DFT-PBEsol run on Ir3Ti5 (P4/mmm) finished: bulk modulus = 205 GPa
DFT-PBEsol run on AuBiGe (P3m1) finished: bulk modulus = 54 GPa
DFT-PBEsol run on ordered CuInS1.5Te0.5 (C2) finished: bulk modulus = 68 GPa
DFT-PBEsol run on Pb2SnSTe2 (P3m1) finished: bulk modulus = 49 GPa
PET-OMAD-S (machine-learned potential) run on ordered Si0.5Sn0.5O2 (P2_1/c) finished: bulk modulus = 222 GPa
PET-MAD-S 1.6 (machine-learned potential) run on Nb2InB2 (Cmmm) finished: bulk modulus = 127 GPa
MACE-MPA-0 (machine-learned potential) run on CO2Ti6 (P-31m) finished: bulk modulus = 207 GPa
DFT (r2SCAN) run on Au4BiIn2Sb (Fmmm) finished: bulk modulus = 77 GPa
MACE-MPA-0 (machine-learned potential) run on Br5K2Sb (C2) finished: bulk modulus = 9 GPa
DFT (r2SCAN) run on RbSnInF6 (P1) (remark: doubtful) finished: bulk modulus = 19 GPa
PET-OMat-S (machine-learned potential) run on Sb2Te2Se (P21/m) finished: bulk modulus = 25 GPa; vs experiment: Sb2Te2Se (R-3m): bulk modulus = 44 GPa (powder, high-pressure X-ray diffraction)
DFT-PBEsol run on AgBaCuO2 (C2/c) finished: bulk modulus = 71 GPa